Calculated properties

monoclinic Ca5CdO6 (space group Cm, #8), -0.75% uniaxial strain along [100] | DFT-PBEsol | average volume per atom: 15.8 Å³ per atom
PbS, nanosheet | DFT-PBE | EA: 2.87 eV
wurtzite MgS | PW91 | computed bandgap: 3.35 eV
B2 MoW | DFT-r2SCAN | enthalpy of formation: -0.01 eV/atom
hexagonal ThZn2 (space group P6/mmm, #191) | rev-vdW-DF2 | density of states within about 0.2 eV of the Fermi energy: 1.113 states/eV per atom
rhombohedral AsBa2S6Ta (space group R-3, #148) | DFT-PBE | enthalpy of formation: -1.15 eV/atom
NaCsSe (space group P4/nmm) | DFT-HSE06 | computed bandgap: 2.26 eV
Zn2SSe (space group R3m) | DFT-PBEsol | average volume per atom: 20.8 Å³ per atom
monoclinic Ge4NiPd3 (space group Pm, #6), at 2.5 GPa | DFT-PBEsol | longest Ge bond length in the first coordination shell: 2.822 Å | ΔV/V_0: -1.619 %
rock-salt TaC (space group Fm-3m), +1.5% biaxial strain in the (110) plane | PET-OMat-S (machine-learned potential) | strain energy: 8.831 meV per atom | average in-plane stress (σ_xx + σ_yy)/2 (tensile > 0): 8.221 GPa
orthorhombic LuNbO4 (space group Cmmm, #65) | DFT-PBE | enthalpy of formation: -3.12 eV/atom
InBN2 (space group P3m1) | GW (G0W0@PBE) | computed minimum direct energy gap: 1.563 eV
Nb2CN (space group Pmmn), -2% uniaxial strain along [001] | DFT-PBEsol | density of states within about 0.2 eV of the Fermi energy: 0.412 states/eV per atom | strain energy: 5.313 meV per atom | axial stress under uniaxial loading (tensile positive): -8.107 GPa
rhombohedral As2CaHf (space group R-3m, #166) | rev-vdW-DF2 | density of states within about 0.2 eV of the Fermi energy: 0.140 states/eV per atom | Hill shear modulus: 50.74 GPa | E_VRH: 124.2 GPa | stiffness matrix element C11: 141.5 GPa | stiffness matrix element C12: 35.70 GPa | stiffness matrix element C13: 48.64 GPa
hexagonal CFKO3Sr (space group P-6m2, #187), on the lattice of KCaCO3F | B3LYP | computed bandgap: 6.45 eV; vs experiment: unstrained CFKO3Sr (P-6m2): optical gap = 6.36 eV (single crystal, UV transmission cut-off wavelength)
rhombohedral S4SiZr (space group R-3m, #166) | DFT-PBEsol | average volume per atom: 17.2 Å³ per atom
ZrSn4S8Se2 (space group P3m1) | HSE06@PBE | computed minimum direct energy gap: 1.894 eV
trigonal CCrFeN (space group P3m1, #156), -2.4% biaxial strain in the (0001) plane | DFT-r2SCAN | computed bandgap: 0.00 eV
rhombohedral Mo4W3 (space group R3m, #160) | DFT-PBEsol | average volume per atom: 15.9 Å³ per atom
Li2TaNbO6 (space group R-3), -4.5% biaxial strain in the (0001) plane | DFT-PBEsol | strain energy: 36.48 meV per atom | average in-plane stress (σ_xx + σ_yy)/2 (tensile > 0): -12.43 GPa
rhombohedral CoNiO3 (space group R-3, #148), -1.5% biaxial strain in the (0001) plane | DFT-PBEsol | ε_zz (z normal to the (0001) plane): 1.611 %
B1 SbY | r2SCAN+SOC | density of states within about 0.2 eV of the Fermi energy: 0.111 states/eV per atom | Hill shear modulus: 39.98 GPa | E_VRH: 99.19 GPa | stiffness matrix element C11: 151.6 GPa | stiffness matrix element C12: 19.77 GPa | stiffness matrix element C44: 28.26 GPa
CuAu-I ordered As2GaIn (space group P-4m2, #115), -1.5% uniaxial strain along [110] | DFT-PBE | wavenumber of the lowest-lying optical phonon at the Brillouin zone centre (negative if imaginary): 58.57 cm^-1
rhombohedral BiCdSbSn (space group R3m, #160) | DFT-PBEsol (remark: doubtful: it includes the strain energy of another functional's geometry) | enthalpy of formation: 0.07 eV/atom